Formula & Space group & System & measured & Functional & Remark & Calculated bandgap energy [eV] \\
\hline
CoVGe2 & P4/nmm, tetragonal & - & - & PBEsol & - & 0.00 \\
ordered Ge0.6Sn0.4S0.6Te0.4 & Cm, monoclinic & - & - & HSE06 & - & 0.43 \\
ScCuS2 & R-3m & - & ScCuS2 (P3m1): band gap = 2.05 eV (powder, diffuse reflection spectroscopy) & HSE03 & - & 2.18 \\
CdLiI3 & C2/m, monoclinic & -0.8% [100] uniaxial strain & - & HSE06+D3 & - & 3.62 \\
Hf2Pd3Au4 & C2/m & - & - & PBEsol & - & 0.00 \\
Fe3Mn2Pt4Cu3 & P2/m & - & - & HSE06 & - & 0.00 \\
ordered CdBe2Se1.5Te1.5 & P3m1, trigonal & - & - & M06-SX & - & 1.45 \\
Al5Ni2Co2W & R3m, rhombohedral & - & - & HSE06 & - & 0.00 \\
ordered Sn0.75Ge0.25Te & R3m, rhombohedral & - & - & LDA & doubtful: the gap is so narrow that the bands may be crossed or inverted & 0.09 \\
Y3C & R-3m, rhombohedral & - & - & r2SCAN & - & 0.00 \\
Al4IrRh3 & P4/mmm, tetragonal & under 10 GPa pressure & - & r2SCAN & - & 0.00 \\
Bi2In4Se9 & P-1, triclinic & - & - & r2SCAN+D3(BJ) & - & 0.76 \\
HfGeN2O & Cc, monoclinic & under biaxial strain of -0.5% in the (001) plane & - & GW (G0W0@r2SCAN) & - & 4.91 \\
WMoSe4 & Amm2 & - & Mo0.5W0.5Se2 (monolayer, P63/mmc): optical gap = 1.65 eV (monolayer, 12 K, photoluminescence) & mBEEF & - & 1.25 \\
ScO2 & C2/m, monoclinic & under biaxial strain of +2.4% in the (001) plane & - & AM05 & - & 3.30 \\
Cs2NaYbCl6 & Fm-3m & - & Cs2NaYbCl6 (Fm-3m): optical gap = 4.12 eV (nanostructure, UV-vis absorption) & SOGGA11-X & 4f levels left out & 8.41 \\
Hf3ZnO & Cmcm & on the lattice of Hf3NiO & - & r2SCAN+rVV10 & - & 0.00 \\
Cu5Au5Sn2 & P2 & at 2.5 GPa & - & r2SCAN & - & 0.00 \\
GaAlSc6O & I-4m2, tetragonal & - & - & OFR2 & - & 0.00 \\
InHgTeI & P3m1, trigonal & under biaxial strain of +0.8% in the (0001) plane & - & LDA & - & 0.47 \\
Hg4ZnMgSe6 & Cm, monoclinic & - & - & r2SCANh & - & 0.75 \\
CuSrSeF & P4/nmm, tetragonal & under biaxial strain of +0.75% in the (001) plane & CuSrSeF (P4/nmm): band gap = 2.8 eV (film, UV-vis-NIR optical transmission) & PBEsol & - & 1.26 \\
Ni4Zr3Ge2Si2 & Immm, orthorhombic & - & - & HSE06 & - & 0.00 \\
HfSnS3Se & Cm & -0.8% uniaxial strain along [010] & - & rev-vdW-DF2 & - & 0.00 \\